HSE06@PBE gives β-Ge3N4 [P6_3/m] a theoretical bandgap of 3.63 eV. WC gives Ba2Br6Mg [P-3m1] a theoretical bandgap of 2.82 eV. HSE06@PBE gives BeF4Pb [Pnma] (pressure: 0.5 GPa) a theoretical bandgap of 6.62 eV. DFT-PBEsol predicts that YGaAl2N4 [Pm] (on the lattice of InGaAl2N4) has a theoretical bandgap of 2.21 eV. DFT-HSE06 predicts that BaO9Sr2Ti3 [P-3m1] has a theoretical bandgap of 3.32 eV. mBJ gives zincblende GaN [F-43m] (pressure: 4 GPa) a theoretical bandgap of 2.85 eV. As measured, GaN (cubic, F-43m) at ambient pressure has a band gap of 3.3 eV. DFT (LDA) gives CuGeO2 [C2/m] (pressure: 3 GPa) a theoretical bandgap of 0.00 eV. DFT-PBE predicts that TiNF [F-43m] (on the lattice of ZrNF) has a theoretical bandgap of 1.41 eV. DFT (LDA) gives FNiPSn [P4/mmm] a theoretical bandgap of 0.00 eV. GW (G0W0@PBE) predicts that ClRb [Pm-3m] has a theoretical bandgap of 7.51 eV. Experimentally, ClRb (rocksalt, Fm-3m) has a band gap of 8.2 eV (80 K, direct, Γ15(3/2)-Γ1 interband threshold, optical absorption). SCAN predicts that Ba2TiSnO6 [P4/mmm] has a theoretical bandgap of 2.92 eV. DFT-HSE06 gives ordered Ca0.5Sr0.5TiO3 [Amm2] a theoretical bandgap of 3.63 eV. PBE0@PBE predicts that ordered AuCl0.5Br0.5 [I4_1md] ((001)-plane biaxial strain: -3.6%) has a theoretical bandgap of 3.50 eV. GW (G0W0@PBE) gives LiNbO3-type ZnGeO3 [R3c] a theoretical bandgap of 3.62 eV. DFT-PBEsol gives ordered W0.5Mo0.5O3 [Pmm2] ((001)-plane biaxial strain: -4.5%) a theoretical bandgap of 0.15 eV. SCAN predicts that Ti4CoAl7 [Imm2] (-3% biaxial strain in the (001) plane) has a theoretical bandgap of 0.00 eV. HSE06@PBE gives ordered InSe0.25S0.75 [P3m1] a theoretical bandgap of 1.35 eV. rSCAN predicts that HfNiRuSi2 [I-4m2] has a theoretical bandgap of 0.00 eV. DFT-HSE06 predicts that ordered Zr0.5Ti0.5O2 [Pmma] ((001)-plane biaxial strain: -4.5%) has a theoretical bandgap of 4.07 eV. Experiment gives unstrained Zr0.5Ti0.5O2 (alloy, Pbcn) a band gap of 3.65 eV (diffuse reflectance at room temperature). DFT-r2SCAN predicts that CoRuSi2 [P4/mmm] (pressure: 12 GPa) has a theoretical bandgap of 0.00 eV. PBEsol+D3 predicts that a nanosheet of In2Te3 (same cell size and shape as Sb2Te3) has a theoretical bandgap of 0.66 eV. DFT-PBEsol gives Li4O4W [I4/m] (uniaxial [100] strain of -1.5%, laterally clamped) a theoretical bandgap of 0.00 eV. r2SCANh gives orthorhombic La2O5Ti a theoretical bandgap of 4.74 eV. DFT-PBE predicts that Ag3PS3 [R3c] (same cell size and shape as Ag3AsS3) has a theoretical bandgap of 1.49 eV.